Simulation summary

HSE06@PBE gives Be₃Zn₃S₄Se₂ (space group Cm, monoclinic) (+0.5% [001] uniaxial strain) a computed energy band gap of 3.9 eV.
PBE+D3 predicts that AgCuS₂ (space group P2₁/c, monoclinic) has a computed energy band gap of 0.0 eV.
r2SCAN0 predicts that CdMnS₂ (space group Cm, monoclinic) has a computed energy band gap of 3.9 eV. When Mn0.5Cd0.5S (alloy) is measured, the optical gap is 2.24 eV (powder, direct-gap plot, (αhν)^2, diffuse reflectance Tauc plot).
GLLB-SC predicts that Na₂Bi₂S₃Se (space group Imm2, orthorhombic) (+1.6% [001] uniaxial strain) (remark: doubtful: the k-points may have missed a band edge, or a crossing of bands) has a computed energy band gap of 1.6 eV.
AM05 gives tetragonal strontium stannate (space group I4/mcm, tetragonal) (+1.5% [001] uniaxial strain) a computed energy band gap of 1.7 eV. As measured, unstrained SrSnO3 (perovskite, Pnma) has an optical gap of 4.06 eV.
GW (G₀W₀@PBE) gives 4H-SiC (space group P63mc) (+1.5% biaxial strain in the (0001) plane) a computed energy band gap of 3.1 eV. In the lab, unstrained SiC (4H, P63mc) shows a band gap of 3.3 eV.
HSE06@PBE predicts that a sheet of Zr4SSe7 (+1.5% biaxial strain in its plane) has a computed energy band gap of 1.6 eV.
HSE06@PBE predicts that HfSnSi₂O₈ (space group Pm, monoclinic) ((001) biaxial strain, ε = +1%) has a computed energy band gap of 4.3 eV.
DFT-PBEsol predicts that Ga2AlN3 (space group Imm2) has a computed energy band gap of 2.4 eV. In experiments on Ga2AlN3 (alloy, P63mc), the band gap is 4.09 eV (film, photoluminescence peak).
DFT (r2SCAN) predicts that Fe₄PtPdNi₂ (space group Pmm2, orthorhombic) ((100) biaxial strain, ε = -4.5%) has a computed energy band gap of 0.0 eV.
DFT-PBE gives ZnSiN2 (space group P3m1) (-0.75% biaxial strain in the (0001) plane) a computed energy band gap of 0.8 eV.
hybrid DFT (HSE06) predicts that MgCdSc4O8 (space group F-43m) (on the lattice of MgCdIn4O8) has a computed energy band gap of 4.9 eV.
DFT-PBE predicts that Sc3InN4 (space group Cmmm) (+2% uniaxial strain along [001], other dimensions held) has a computed energy band gap of 0.8 eV.
GLLB-SC predicts that NaAgSc2S4 (space group C2/m) (at 1 GPa) has a computed energy band gap of 2.5 eV.
hybrid DFT (HSE06) gives a sheet of MnBi₂S₄ a computed energy band gap of 1.9 eV.
RPBE predicts that ScInGa2O6 (space group R3) (-1.5% biaxial strain in the (0001) plane) has a computed energy band gap of 2.9 eV.